Simulation summary

With DFT (LDA), we obtain for a 2D slab of 1T-titanium diselenide (2 layers) a near-Fermi-level density of states (DOS, window half-width ≈ 0.2 eV) of 0.299 states/eV per atom. Calculations on Co$_{2}$CeSi$_{2}$ [I4/mmm, tetragonal] with DFT-PBEsol yield a near-Fermi-level density of states (DOS, window half-width ≈ 0.4 eV) of 1.321 states/eV per atom. With DFT-r2SCAN, we obtain for PdAuAg6 [P4/mmm] a lattice parameter a of 4.081 Å and a unit cell dimension c of 8.154 Å. Calculations on Zn$_{2}$Hg$_{4}$Se$_{3}$Te$_{3}$ [Pm, monoclinic] with mBJ yield a theoretical band gap of 0.21 eV. With DFT-PBE, we obtain for ZnCdMgO$_{3}$ [P3m1, trigonal] a lowest zone-centre optic mode frequency (negative when imaginary) of 50.29 cm^-1. With DFT-PBEsol, we obtain for the chalcopyrite AIS (110) surface (4.1 Å film) a surface formation energy of 0.36 J m⁻². Calculations on the (100) surface of CaPd2Ge2 [I4/mmm] (6.4 Å film) with PET-OMAD-S (machine-learned potential) yield a surface formation energy of 1.02 J m⁻². With DFT-PBE, we obtain for the CsCl-type ruthenium aluminide (110) surface (6.4 Å film) a work function Φ of 4.71 eV. With DFT (LDA), we obtain for NbTaLi$_{2}$N$_{4}$ [C2/m, monoclinic] an incompressibility of 157 GPa. Calculations on ZnPt$_{3}$S$_{4}$O$_{2}$ [Amm2, orthorhombic] with DFT-r2SCAN (remark: doubtful: it includes the strain energy of another functional's geometry) yield an energy of mixing ΔE$_{mix}$ (reference states: Pt$_{3}$ZnO$_{6}$ and Pt$_{3}$ZnS$_{6}$, both in space group Cmmm) of 66.24 meV/atom. Calculations on BiTeI [P3m1] with PET-OMat-S+D3(BJ) (machine-learned potential) yield a volume of 37.4 Å³ per atom. With DFT-PBE, we obtain for a (110) film of SiO2 (about 11 Å thick, with Se for the outermost O) a valence band maximum below the vacuum level of 6.15 eV. Calculations on omega-phase titanium with DFT-r2SCAN yield a lattice parameter a of 4.570 Å and a unit cell dimension c of 2.825 Å. Experiment gives it a = 4.63, c = 2.81 Å (ω). Calculations on the (100) surface of rutile VO2 [P42/mnm] (4.6 Å film) with PET-OMat-S (machine-learned potential) yield a surface formation energy of 1.00 J m⁻². With DFT-PBE, we obtain for Sn substituting for Al (site 2 of 4) in TiTaAl4 [Imma] (1 in 16) a lattice parameter a of 4.012 Å, a lattice parameter b of 3.971 Å, a unit cell dimension c of 24.72 Å, a mean dopant–neighbour distance over the 12 closest atoms of 2.883 Å and a relative change in volume per atom of 2.082 %. Calculations on substitutional Cl on the Se site in HfSe$_{2}$ (hafnium diselenide) [P$\bar{3}$m1, trigonal] (under -0.75% of biaxial strain in the (0001) plane, 1 in 18) with PBE+D3(BJ) yield an energy of substitution of -0.65 eV. Calculations on the (11-20) surface of K2PtC2 [P-3m1] (7.6 Å film) with DFT-r2SCAN yield a mean NN distance of 2.029 Å, a distance between the top and bottom atomic planes of the slab of 5.045 Å and a closest atom–atom distance of 1.262 Å. With DFT-PBEsol, we obtain for a neutral Sb vacancy (site 1 of 5) in In3Al3AsSb5 [Pmm2] (24-atom cell, from the pure elements) a defect formation enthalpy ΔH$_{f}$ of 2.49 eV. With DFT-PBEsol, we obtain for a neutral Ru-site vacancy in RuZrO$_{4}$ [Cmmm, orthorhombic] (24-atom cell) (remark: doubtful: the moment doesn't fit the electron count, so bands are partly filled on this k-mesh) a total spin moment m$_{s}$ of the cell of 0.755 μB and a maximum local spin moment of 1.268 μB. With DFT-PBEsol, we obtain for As substituting for S in Pb2MgS2Se [P-3m1] (under +3% of biaxial strain in the (0001) plane (on the ordered crystal's own axes), 25% As) a lattice parameter a of 4.154 Å, a unit cell dimension c of 9.921 Å, a mean dopant–neighbour distance over the 6 closest atoms of 2.866 Å and a relative change in volume per atom of 1.028 %. Calculations on a neutral Li interstitial in InAl2As3 [P3m1] (24-atom cell) with DFT (LDA) yield a largest host-atom relaxation distance of 0.101 Å. Calculations on Cs2Hg2Sb2SeS5 [Cm] with DFT (LDA) yield a density ρ of 5.688 g/cc, a mean NN distance of 2.662 Å, a lattice parameter a of 14.99 Å, a lattice parameter b of 4.085 Å, a unit cell dimension c of 10.96 Å and a β angle of the conventional unit cell of 90.36 °. With DFT-PBE, we obtain for a neutral H interstitial in HfTiO4 [P-421m] (24-atom cell) (remark: doubtful) a total spin moment m$_{s}$ of the cell of 1.001 μB and a maximum local spin moment of 0.312 μB. With HSE06@PBE, we obtain for the (11-20) surface of InAlCTe [R3m] (5.8 Å film) a theoretical direct gap E$_{g}$,dir of 1.128 eV. Calculations on the CoFeLi$_{2}$O$_{4}$ (010) surface [C2/m, monoclinic] (5.6 Å film) with PBE+U yield a maximum local spin moment of 4.050 μB. Calculations on substitutional Pb on the Al site (next to 4 Pt) in Al$_{8}$CuPt$_{3}$ [Cmmm, orthorhombic] (1 in 16) with DFT-PBE (remark: doubtful: it includes the strain energy of another functional's geometry) yield an energy of substitution of 2.21 eV. With DFT-PBE, we obtain for a neutral In vacancy (site 1 of 2) in In2Ga3AlN6 [P3m1] (36-atom cell, from the pure elements) a defect formation enthalpy ΔH$_{f}$ of 5.42 eV. Calculations on substitutional In on the Mn site in a sheet of NiMnCl$_{4}$ (25% In) with DFT-PBEsol yield an electron affinity of 5.24 eV. With DFT-r2SCAN, we obtain for substitutional Rb on the Ba site in Mg$_{2}$BaP$_{2}$ [P$\bar{3}$m1, trigonal] (11.1% Rb) a lattice parameter a of 4.354 Å, a unit cell dimension c of 7.653 Å, a mean dopant–neighbour distance over the 6 closest atoms of 3.337 Å and a relative change in volume per atom of 0.319 %. With HSE06@PBE, we obtain for the ordered Mg$_{0.25}$Zn$_{0.75}$O (010) surface [Amm2, orthorhombic] (11.9 Å film) (remark: doubtful: the step to a band edge, which was taken from another method's bands, may not hold here) a theoretical band gap of 0.00 eV. In the lab, Mg0.25Zn0.75O (alloy, wurtzite, P63mc) shows a band gap of 3.8 eV (film, 300 K, optical absorption). With DFT-PBE, we obtain for a 2D slab of ZrTi$_{2}$HfSe$_{7}$Te a formation energy from the elements of -1.18 eV per atom. With DFT-PBE, we obtain for a neutral Ge vacancy (site 5 of 9) in Ge9Si [Cm] (30-atom cell) (remark: doubtful) a total spin moment m$_{s}$ of the cell of 0.216 μB and a maximum local spin moment of 0.012 μB.